First-principles data

Cu3As (space group P6322) | PBEsol | volume: 14.6 Å³/atom; vs lab value: Cu3As (P-3c1): volume 13.48 Å³/atom (diffraction)